ordered Cd$_{0.375}$Hg$_{0.625}$S$_{0.75}$Se$_{0.25}$ in #156 / Stillinger-Weber (force field) / average volume per atom 25.7 Å3/atom
ordered Mo$_{0.5}$W$_{0.5}$Si$_{2}$ in #65, in the unit cell of MoWGe$_{4}$ / r2SCAN meta-GGA / density of states within about 0.2 eV of the Fermi energy 0.082 states/eV per atom
Mg$_{5}$Pd in #189 / SCAN+rVV10 / density of states within about 0.2 eV of the Fermi energy 0.364 states/eV per atom
CaAgSeBr in #166 / DFT-LDA / softest optical mode frequency at q = 0 (negative if unstable) 39.68 1/cm
TaVIr$_{2}$O$_{8}$ in #71, under biaxial strain of +1% in the (001) plane / r2SCAN meta-GGA / density of states within about 0.4 eV of the Fermi energy 0.313 states/eV per atom / near-E$_{F}$ spin polarization 28.99 % / maximum local spin moment 1.126 μB / E$_{strain}$ 4.510 meV/atom / mean in-plane stress (negative in compression) 6.550 GPa
Ca$_{2}$AgAu in #38 / rev-vdW-DF2 / formation enthalpy -0.59 eV atom⁻¹
ordered Cd$_{0.8}$Mg$_{0.2}$S$_{0.8}$Te$_{0.2}$ in #119 / DFT (PBEsol) / softest optical mode frequency at q = 0 (negative if unstable) 29.86 1/cm
TaW2CN2 in Cm / r2SCAN meta-GGA / mass per unit volume 15.60 g cm⁻³ / mean nearest-neighbour distance 2.184 Å / a-axis lattice constant 7.592 Å / lattice parameter b 2.910 Å / c-axis lattice parameter 5.798 Å / β (conventional cell) 102.0 °
ordered Ta$_{0.5}$Nb$_{0.5}$W in #71 / PBEsol+DMFT / maximum long-time d-shell magnetic moment in the paramagnetic phase 0.074 μB / instantaneous d-shell moment (maximum over sites) 1.706 μB / quasiparticle mass renormalisation 1.024
ScRh2Cu in P4/mmm / BEEF-vdW / average volume per atom 15.0 Å3/atom
Cu$_{5}$Sn in #155 / DFT (PBEsol) / formation enthalpy 0.01 eV atom⁻¹
Mn2FeGa in F-43m / MACE-MPA-0 (machine-learned potential) / softest optical mode frequency at q = 0 (negative if unstable) 179.3 1/cm
Ba$_{3}$MgN$_{2}$O in #123 / DFT (PBEsol) (remark: without LO-TO splitting) / highest Γ-point phonon frequency 635 1/cm
ZrScRh$_{10}$ in #12 / HSE06 hybrid DFT / average volume per atom 14.4 Å3/atom
AgO$_{2}$F$_{6}$ in #2, at a pressure of 1 GPa / rVV10 / maximum local spin moment 0.309 μB
ordered Al$_{0.5}$Ga$_{0.5}$P in #115, superlattice with a 2 + 2 repeat / DFT (PBEsol) / isotropic average of the lattice thermal conductivity tensor at room temperature 40.26 W m-1 K-1 / phonon thermal conductivity κ$_{ph}$ in the plane normal to c at room temperature 44.80 W m-1 K-1 / lattice thermal conductivity in the c direction at room temperature 31.18 W m-1 K-1 / Tr(κ$_{L}$)/3 at room temperature with zero isotopic mass variance 41.35 W m-1 K-1
ordered Rb$_{0.5}$Na$_{0.5}$TlSi in #99 / PET-OMat-S (machine-learned potential) / compression modulus 16 GPa
oxygen in #63 / rev-vdW-DF2 (remark: without LO-TO splitting) / highest Γ-point phonon frequency 1545 1/cm
ordered Ta$_{0.5}$Nb$_{1.5}$Au in #38, in the unit cell of TaMo$_{3}$Au$_{2}$ / MS-PBEl / density of states within about 0.2 eV of the Fermi energy 0.530 states/eV per atom
Ti2Rh in I4/mmm, +0.5% biaxial strain in the (100) plane / PET-MAD-S 1.6 (machine-learned potential) / average volume per atom 15.3 Å3/atom
magnesium germanium nitride in #166, under uniaxial strain of +0.5% in the [11-20] direction / HSE06@PBE / theoretical minimum direct band gap 4.086 eV; vs expt.: MgGeN2 (Pna21): band gap = 4.28 eV (film, optical transmittance)
RbTaSCl$_{4}$ in #5, ε$_{biax}$ = +2% in the (010) plane, all other strains zero / DFT (PBEsol) (remark: without LO-TO splitting) / highest Γ-point phonon frequency 464 1/cm
Y$_{2}$RuCo$_{3}$ in #166, in the unit cell of Sc$_{2}$RuCo$_{3}$ / vdW-DF / theoretical bandgap energy 0.00 eV
LaYV$_{2}$O$_{8}$ in #82 / DFT (PBEsol) / relative permittivity ε$_{r}$ (electronic contribution, averaged over directions) 5.029 / long-wavelength index of refraction (isotropic average) 2.243 / birefringence (n$_{e}$ − n$_{o}$) -0.086